Calculated properties

* Hf4Zr2CN5 in C2/m: r²SCAN lattice parameter a 5.589 Å, length of lattice vector b 9.701 Å, lattice parameter c 5.595 Å, density 11.37 g/cm^3, average distance from each atom to its closest neighbor 2.258 Å, interaxial angle β in the conventional cell 109.6 degrees
* tetragonal NbPd₁₄Au in P4/mmm, no. 123, neutral palladium vacancy defect (site 2 of 5), cell size N_atoms = 32: r²SCAN mean outward displacement of first-shell atoms from the defect site -0.017 Å, largest atomic shift in the host crystal 0.036 Å
* rhombohedral SrTiO₃ (strontium titanate) in R-3, no. 148, (10-11)-oriented surface, 8.9 Å slab: r2SCAN+D3(BJ) surface energy per unit area 1.00 J m-2
* BaMgPt2Al in I-4m2, (100) surface, 4.3 Å film: DFT-LDA (remark: doubtful: it includes the strain energy of another functional's geometry) surface energy per unit area 1.15 J m-2
* monoclinic Ca₂MoO₅ in C2, no. 5, (100)-oriented surface, 4.3 Å slab: GGA-PBEsol IP 5.02 eV
* monoclinic Ti₄RuNi₃Si₄ in Pm, no. 6, substitutional antimony on the silicon site (site 4 of 4), 1 in every 8 substituted: r2SCAN+rVV10 ΔE_sub 1.14 eV
* tetragonal Na₄OBr₂ in I4/mmm, no. 139: MACE-MPA-0 (machine-learned potential) volume 22.4 Å3/atom; vs measured: volume = 21.77 Å³/atom (diffraction)
* Ba2TlNbO6 in R-3, neutral Nb vacancy, 40-atom cell: r²SCAN mean outward displacement of first-shell atoms from the defect site 0.193 Å, largest atomic shift in the host crystal 0.273 Å
* trigonal Pt₂Pd₇ in P-31m, no. 162: MACE-MPA-0 (machine-learned potential) K_0 170 GPa
* trigonal Ca₂Pd₆Sn in P-3m1, no. 164: PET-MAD-S 1.6 (machine-learned potential) single-crystal elastic constant C44 17.39 GPa, ν_H 0.392, polycrystalline longitudinal sound velocity 4.051 km s⁻¹, polycrystalline shear wave velocity 1.705 km s⁻¹, θ_D^el 215.1 K
* orthorhombic Ca₂CdAs₂ in Cmc2₁, no. 36, (010)-oriented surface, 16.2 Å slab: r²SCAN surface energy per unit area 0.83 J m-2
* LN-type zinc metatitanate: GGA-PBEsol volume 10.2 Å3/atom